First-principles data

With DFT-LDA, we obtain for Ag substituting for Ti in 1T-TiS2 (space group P-3m1) (1 in 9) (remark: doubtful: it includes the strain energy of another functional's geometry) an energy of substitution of 5.8 eV. With HSE, we obtain for the (110) surface of RuPtP (space group F-43m) (7.8 Å film) (remark: doubtful: it includes the strain energy of another functional's geometry) a specific surface energy of 1.8 J m-2. With SOGGA, we obtain for the (100) face of Zr2VSi2 (space group P4/mbm) (13.3 Å film) a magnetic moment of 0.2 μB per atom. Calculations on a neutral Nb vacancy in NbV4In (space group F-43m) (24-atom cell) with HSE yield a density of states N(E) averaged over approximately E_F ± 0.4 eV of 0.752 states/eV per atom. With HSE, we obtain for the point defect Br(O) (4-fold site) in α-Zn3V2O8 (1 in 16) a calculated E_gap (HOMO-LUMO) of 2.588 eV, a net spin magnetic moment per cell of 1 μ_B and a largest atomic spin magnetic moment of 0.939 μ_B. With HSE, we obtain for hexagonal Sm2O3 (space group P-3m1) (remark: doubtful: the run may have ended in a false, metastable or unconverged electronic or spin state) a calculated band gap of 0.0 eV. Experimentally, Sm2O3 (cubic bixbyite, Ia-3) has a band gap of 4.81 eV (powder, diffuse reflectance). With r²SCAN, we obtain for Ti3Ta3Ge4 (space group C2) a density of states N(E) averaged over approximately E_F ± 0.4 eV of 0.357 states/eV per atom. With OFR2, we obtain for the point defect Li(i)^× in ZrW2MoS8 (space group Cm) (24-atom cell, from the pure elements) (remark: doubtful: it includes the strain energy of another functional's geometry) an E_f of -2.1 eV. Calculations on SrCa5Ga4P8 (space group C2) with r²SCAN yield a m_e* of 0.40 m₀. Calculations on Cs3KSc4Te8 (space group Imm2) with r²SCAN yield a mass per unit volume of 4.789 g/cm^3, an average nearest-neighbor distance ⟨d_NN⟩ of 3.153 angstrom, an a of 4.347 angstrom, a b-axis lattice constant of 34.75 angstrom, a lattice constant c of 7.523 angstrom and an average distance from Cs to its 6 nearest neighbors of 3.746 angstrom. With GGA-PBEsol, we obtain for Ag7AuCuSn2 (space group Cm) a density of states N(E) averaged over approximately E_F ± 0.4 eV of 0.284 states/eV per atom. Calculations on the (010) face of InAl2N3 (space group Cc) (14.6 Å film) with SG4 yield an E_vac − E_VBM of 5.1 eV. With AM05, we obtain for RbKIn2Sb2H2 (space group Pm) a calculated band gap of 0.8 eV. With r²SCAN, we obtain for the (11-20) face of PtNi3Cu2Al4 (space group P3m1) (4.0 Å film) a specific surface energy of 1.6 J m-2. With GGA-PBEsol, we obtain for Nb substituting for Mo (next to 2 V and 6 W) in VW5Mo6 (space group Immm) (1 in 12) (remark: doubtful: it relaxed to a cell whose proportions differ from the given one's by over 8%) a density of states N(E) averaged over approximately E_F ± 0.4 eV of 0.495 states/eV per atom. Calculations on the point defect Te(Co)^× (next to 2 Br and 4 Te) in Co2Te2ClBr (space group Pmm2) (24-atom cell) with DFT-LDA yield a largest atomic spin magnetic moment of 0.001 μ_B. With HSE, we obtain for the (10-10) face of CsInBr3 (space group R-3) (7.0 Å film) a calculated band gap of 2.0 eV. With GGA-PBEsol, we obtain for the point defect V(Ga)^× in RuCoGa2 (space group Fm-3m) (32-atom cell, from the pure elements) (remark: doubtful) an E_f of 3.0 eV. With HSE, we obtain for the (001) surface of TiMoSi4 (space group C2/m) (14.1 Å film) a density of states N(E) averaged over approximately E_F ± 0.2 eV of 0.388 states/eV per atom. Calculations on the (100) face of In3Al2N2P3 (space group Imm2) (5.6 Å film) with r²SCAN yield an EA of 4.5 eV. Calculations on the point defect Co(Si) in Mn5Si3-type Zr5Si3 (space group P63/mcm) (1 in 12) with HSE03 yield a density of states N(E) averaged over approximately E_F ± 0.4 eV of 0.530 states/eV per atom. Calculations on the point defect Pt(Pd) (12-fold site) in SrPd3Si (space group C2/m) (1 in 18) with PET-MAD-S 1.6 (machine-learned potential) (remark: doubtful: it relaxed to a cell whose proportions differ from the given one's by over 8%) yield an energy of substitution of -0.3 eV. With HSE, we obtain for the (001) surface of Pd5AuIn6 (space group P2/m) (20.9 Å film) a work function φ of 4.5 eV. Calculations on the point defect V(Bi)^× (site 4 of 4) in BiI (space group P-1) (32-atom cell) with r²SCAN+D3(BJ) yield an average outward displacement of the defect's nearest neighbors of -0.774 angstrom and a max. displacement of host atoms of 2.571 angstrom. With HSE, we obtain for the (001) face of Ag4Cu (space group C2/c) (6.9 Å film) a density of states N(E) averaged over approximately E_F ± 0.2 eV of 0.272 states/eV per atom. With DFT-LDA, we obtain for Ba3AgSb2O9 (space group P-3m1) (remark: doubtful: a missing or small moment may come from starting with too little spin, or none) a density of states N(E) averaged over approximately E_F ± 0.4 eV of 0.246 states/eV per atom. Calculations on the (0001) face of Au (space group R-3m) (21.4 Å film) with HSE (remark: doubtful: it includes the strain energy of another functional's geometry) yield a specific surface energy of 0.8 J m-2. As measured, Au (Fm-3m) has a mean surface energy of 1.41 J/m² (at melting point, in vacuum, zero creep). Calculations on MgCd2ZnO4 (space group Cm) with r²SCAN+D3(BJ) yield a calculated largest energy gap near the Fermi level of 0.957 eV and a calculated E_gap (HOMO-LUMO) of 0.957 eV. Calculations on the (010) face of VWAsP (space group Pmn21) (11.4 Å film) with SevenNet-0 (machine-learned potential) yield a specific surface energy of 1.6 J m-2. With rVV10, we obtain for Ti2MnTe6 (space group C2/m) a magnetic moment of 0.3 μB per atom. Calculations on the (11-20) face of Pd2AsTe (space group P-6m2) (4.0 Å film) with r²SCAN yield an average nearest-neighbor distance ⟨d_NN⟩ of 2.504 angstrom, a film thickness t from the outermost nuclear positions of 2.875 angstrom and a min. internuclear distance of 2.446 angstrom. With GLLB-SC, we obtain for SrSn2Te3 (space group P-3m1) a m_e* of 0.20 m₀.